Calculated properties

DFT (PBE) run on RuMg₂H₆ (space group No. 225) finished: calculated band-gap energy = 3.03 eV
DFT (r2SCAN) run on Sn₁₃Au₆Co₈Th₁₃ (space group No. 146) finished: volume = 24.6 Å3/atom
hybrid DFT (HSE06) run on alpha-Mn₂SiO₄ finished: calculated band-gap energy = 3.78 eV
DFT (r2SCAN) run on CrOBr (space group Pmmn) finished: D_calc = 4.53 g/cm³, E_compound − E_competing phases = 56 meV/atom, cohesive energy = 4.33 eV per atom
r2SCAN+rVV10 run on PbCs₂O₃ (space group No. 63) finished: volume = 22.1 Å3/atom
r2SCAN+rVV10 run on half-Heusler CaLiP (space group No. 216) finished: D_calc = 1.91 g/cm³, E_compound − E_competing phases = 104 meV/atom, cohesive energy = 3.56 eV per atom
optB86b-vdW run on IrTeBr (space group No. 62) finished: calculated band-gap energy = 0.26 eV
a fit to the RPA's screening (on r2SCAN's bands) run on NbGaO₄ (space group No. 113) finished: range-separation parameter of the model dielectric function = 1.45 Å⁻¹
DFT (PBE) run on ZnCo (space group No. 221) finished: volume = 11.9 Å3/atom
r2SCAN+U+rVV10 run on CrTl₃Br₃Cl₂ (space group No. 15) finished: volume = 28.9 Å3/atom
DFT (PBE) run on zircon-type ScPO₄ finished: modulus of elasticity in shear = 77 GPa, elastic modulus = 196 GPa
r2SCAN+rVV10 run on Hg₂GeTe₄ (space group No. 121) finished: D_calc = 7.10 g/cm³, E_compound − E_competing phases = 90 meV/atom, cohesive energy = 2.26 eV per atom
DFT (r2SCAN) run on Mo3SiO8 (space group P3m1) finished: modulus of elasticity in shear = 161 GPa, elastic modulus = 395 GPa
DFT (r2SCAN) run on Zr4MoSi3 (space group I4/mcm) finished: calculated band-gap energy = 0.00 eV
DFT (r2SCAN) run on RbCaBiF6 (space group P-6) finished: formation energy = -3.23 eV per atom
DFT (PBE) run on MnSrGe (space group No. 129) finished: volume = 23.8 Å3/atom [expt.: volume = 24.26 Å³/atom (diffraction)]
DFT (r2SCAN) run on rhombohedral Sb₂Se₃ finished: volume = 28.3 Å3/atom [expt.: Sb2Se3 (Pnma): volume = 27.09 Å³/atom (diffraction)]
DFT (PBE) run on Ba2RuH6 (space group Fm-3m) finished: D_calc = 4.85 g/cm³, E_compound − E_competing phases = -211 meV/atom, cohesive energy = 3.23 eV per atom
DFT (r2SCAN) run on ScNaRb₂As₂O₆ (space group No. 164) finished: D_calc = 4.22 g/cm³, E_compound − E_competing phases = 45 meV/atom, cohesive energy = 4.56 eV per atom
DFT (r2SCAN) run on OsMg₃H₆ (space group No. 38) finished: D_calc = 4.31 g/cm³, E_compound − E_competing phases = 32 meV/atom, cohesive energy = 3.06 eV per atom
DFT (r2SCAN) run on alpha-BaZn2As2 (space group Pnma) finished: net magnetic moment μ = 0.00 Bohr magnetons per atom
r2SCAN+U run on CoFeVO5 (space group C2/m) finished: spin polarisation of the current along its most favourable direction = 0.0 %, largest altermagnetic splitting between spin-up and spin-down bands = 0.00 eV, mean altermagnetic band splitting = 0.000 eV, energy gain of the most stable altermagnetic configuration over the lowest non-altermagnetic one = -29.5 meV per magnetic atom
r2SCANh run on matlockite-type LaOCl finished: formation energy = -3.55 eV per atom [expt.: formation enthalpy = -1011 kJ/mol, or -3.493 eV/atom]
DFT (r2SCAN) run on NaTiF4 (space group Pbcn) finished: calculated direct gap Eg^dir = 1.25 eV